Simulation summary

Calculations on the point defect O_N (4-fold site) in AlBN2 (Cm, #8) (1 of 16 replaced) with rev-vdW-DF2 yield a length of lattice vector a of 5.686 Å, a lattice parameter b of 2.715 Å, a unit cell dimension c of 4.888 Å, a mean separation between the doped site and its nearest neighbour (NN) of 1.572 Å and a change in average atomic volume of -0.103 %. With HSE06@PBE, we obtain for the (110) SnGeO4 surface (I41md, #109) (4.7 Å thick) a theoretical minimum vertical band gap of 3.572 eV. Calculations on the point defect V_C^{×} (site 1 of 4) in GeSi4C4Sn (P3m1, #156) (relative to the pure elements, supercell of 30 atoms) with r2SCAN+rVV10 (remark: doubtful: it includes the strain energy of another functional's geometry) yield an E_form of -1.33 eV. Calculations on the point defect As_Se in Pb4S3Se (I4/mmm, #139) (1 of 4 replaced) with DFT-PBE yield a length of lattice vector a of 6.047 Å, a unit cell dimension c of 12.07 Å, an average bond length at the dopant site (6 nearest neighbors) of 2.985 Å and a change in average atomic volume of -1.137 %. With MS2, we obtain for a sheet of Ga8Se5Te3 (remark: doubtful) an electron affinity of 3.78 eV. With DFT-PBE, we obtain for the (11-20) face of MgSnBi2 intermetallic (R3m, #160) (7.3 Å thick) a surface energy σ of 0.31 J/m^2. Calculations on In2GaAs2Sb (P3m1, #156) with DFT-PBE yield a N(E) within ~0.4 eV of E_F of 0.094 states/eV per atom. Calculations on TiCo2NiSi2 (Pmc21) with DFT-PBEsol yield a N(E) within ~0.4 eV of E_F of 0.682 states/eV per atom. Experiment gives Al0.5In0.5P (alloy, F-43m) a smallest direct gap of 2.69 eV (film, 5 K). Calculations on the (010) face of indium aluminum phosphide InAlP2 (Cm, #8) (10.0 Å thick) with HSE06@PBE yield a theoretical minimum vertical band gap of 2.543 eV. Calculations on the indium gallium aluminum phosphide In2Ga2AlP5 (R3m, #160) with PET-OMAD-S (machine-learned potential) yield a bulk modulus of 72 GPa. Calculations on the point defect Si_Hf^{×} (site 2 of 3) in HfSiC2 (P3m1, #156) (36-atom simulation cell) with DFT-r2SCAN yield an average outward displacement of the defect's nearest neighbors of -0.199 Å and a maximum change in position of a host atom of 0.317 Å. With MACE-MPA-0+D3(BJ) (machine-learned potential), we obtain for the point defect V_Sb^{×} in indium antimonide (32-atom cell, Sb-rich growth conditions) an E_form of 1.35 eV.